NbAg3 (P4/nmm, tetragonal)
functional: r2SCAN+rVV10
electronic DOS in a window of about ±0.2 eV centered on the Fermi energy: 0.423 states/eV per atom

MoRh6Ga (P4/mmm)
functional: BEEF-vdW
electronic DOS in a window of about ±0.2 eV centered on the Fermi energy: 0.669 states/eV per atom

Sc4PtNi2Sn (R-3m), on the lattice of Sc4PtNi2Ga
functional: r2SCAN meta-GGA
electronic DOS in a window of about ±0.2 eV centered on the Fermi energy: 0.632 states/eV per atom
G_Hill: 38.65 GPa
isotropic Young's modulus in the Voigt–Reuss–Hill (VRH) scheme: 106.1 GPa
elastic constant C11: 192.9 GPa
elastic constant C12: 123.6 GPa
elastic constant C13: 101.5 GPa

Ba2FeTaO6 (P4/mmm, tetragonal), under biaxial strain of +1.6% in the (001) plane, other dimensions fixed
functional: r2SCAN+rVV10
remark: not the ground state
electronic DOS in a window of about ±0.2 eV centered on the Fermi energy: 0.138 states/eV per atom
spin polarisation in the vicinity of the Fermi level: -69.14 %
max. atomic spin moment ms: 4.067 μB

Zr2IrNi (Amm2, orthorhombic), in the unit cell of Zr2CoNi
functional: r2SCAN meta-GGA
electronic DOS in a window of about ±0.2 eV centered on the Fermi energy: 0.683 states/eV per atom
mean magnitude of the group velocity on the Fermi surface: 3.690 10⁵ m/s

LaCoPdSb2 (P4/nmm)
functional: TASK
electronic DOS in a window of about ±0.2 eV centered on the Fermi energy: 0.394 states/eV per atom

TaFe6Ga (P4/mmm, tetragonal), under uniaxial strain of +3% in the [001] direction
functional: TM
electronic DOS in a window of about ±0.2 eV centered on the Fermi energy: 0.496 states/eV per atom
spin polarisation in the vicinity of the Fermi level: -38.42 %
max. atomic spin moment ms: 2.183 μB

PtTaF6 (C2/m, monoclinic), -2.4% (100) biaxial strain
functional: TASK
electronic DOS in a window of about ±0.2 eV centered on the Fermi energy: 0.500 states/eV per atom

Ru2CuAl6 (Immm, orthorhombic)
functional: MS0
electronic DOS in a window of about ±0.2 eV centered on the Fermi energy: 0.477 states/eV per atom

MnPd2In (Fm-3m, cubic)
functional: LDA (VWN)
electronic DOS in a window of about ±0.2 eV centered on the Fermi energy: 0.491 states/eV per atom
mean magnitude of the group velocity on the Fermi surface: 6.747 10⁵ m/s
spin polarisation in the vicinity of the Fermi level: -23.92 %
max. atomic spin moment ms: 3.833 μB
lab value: ordered moment 4.3 μB (powder, for Mn, neutron diffraction)

Au2CdPbS3Te (Cm, monoclinic), in the unit cell of Ag2CdPbS3Te
functional: HISS
remark: doubtful: a control may not isolate what it is meant to, or may not be quite as described
electronic DOS in a window of about ±0.2 eV centered on the Fermi energy: 0.282 states/eV per atom

Mg3Pd4Ga2 (P-3m1, trigonal), under biaxial strain of +2.4% in the (0001) plane, other dimensions fixed
functional: HSE06 hybrid DFT
remark: doubtful
electronic DOS in a window of about ±0.2 eV centered on the Fermi energy: 0.299 states/eV per atom
strain energy: 14.18 meV per atom

MnFe5Cd4 (P4/mmm, tetragonal)
functional: DFT-LDA
electronic DOS in a window of about ±0.2 eV centered on the Fermi energy: 0.825 states/eV per atom
spin polarisation in the vicinity of the Fermi level: -30.11 %
G_Hill: 62.41 GPa
isotropic Young's modulus in the Voigt–Reuss–Hill (VRH) scheme: 165.9 GPa
elastic constant C11: 299.4 GPa
elastic constant C12: 69.69 GPa

Ti2SnSe6 (P-31m, trigonal), under 2 GPa
functional: HLE17
electronic DOS in a window of about ±0.2 eV centered on the Fermi energy: 0.249 states/eV per atom

Sc3Rh2Ag3 (P-62m, hexagonal), in the unit cell of Sc3Co2Ag3
functional: DFT-LDA
electronic DOS in a window of about ±0.2 eV centered on the Fermi energy: 0.541 states/eV per atom

Y2Pt6Al (C2/m, monoclinic), -1.5% (001) biaxial strain
functional: r2SCAN meta-GGA
electronic DOS in a window of about ±0.2 eV centered on the Fermi energy: 0.434 states/eV per atom
strain energy: 8.250 meV per atom
direction-averaged in-plane stress σip (positive for tension): -5.056 GPa

TiTaRe4 (F-43m, cubic), in the unit cell of TiTaCr4
functional: DFT (PBEsol)
electronic DOS in a window of about ±0.2 eV centered on the Fermi energy: 0.870 states/eV per atom

Cu7Ag2 (P-31m, trigonal)
functional: r2SCAN meta-GGA
remark: doubtful
electronic DOS in a window of about ±0.2 eV centered on the Fermi energy: 0.251 states/eV per atom

V4Re5 (I4/mmm, tetragonal)
functional: r2SCAN meta-GGA
electronic DOS in a window of about ±0.2 eV centered on the Fermi energy: 0.566 states/eV per atom

Hf2InP (P63/mmc, hexagonal), -0.75% (0001) biaxial strain
functional: r2SCAN meta-GGA
electronic DOS in a window of about ±0.2 eV centered on the Fermi energy: 0.273 states/eV per atom
strain energy: 1.238 meV per atom
direction-averaged in-plane stress σip (positive for tension): -1.287 GPa

Ba2Zn7Cd (P-4m2), -1% uniaxial strain along [110]
functional: DFT (PBEsol)
electronic DOS in a window of about ±0.2 eV centered on the Fermi energy: 0.714 states/eV per atom
strain energy: 0.110 meV per atom
uniaxial normal stress (compression negative): -0.160 GPa

Hf2NbSe3Te3 (P3m1, trigonal), under biaxial strain of +2% in the (0001) plane, other dimensions fixed
functional: DFT-LDA
electronic DOS in a window of about ±0.2 eV centered on the Fermi energy: 0.478 states/eV per atom

Ba2BiVN4 (P4mm, tetragonal), under 4 GPa
functional: DFT (PBEsol)
electronic DOS in a window of about ±0.2 eV centered on the Fermi energy: 0.175 states/eV per atom

Ta2AgCo3Ni2 (Cmmm, orthorhombic)
functional: AM05
electronic DOS in a window of about ±0.2 eV centered on the Fermi energy: 0.366 states/eV per atom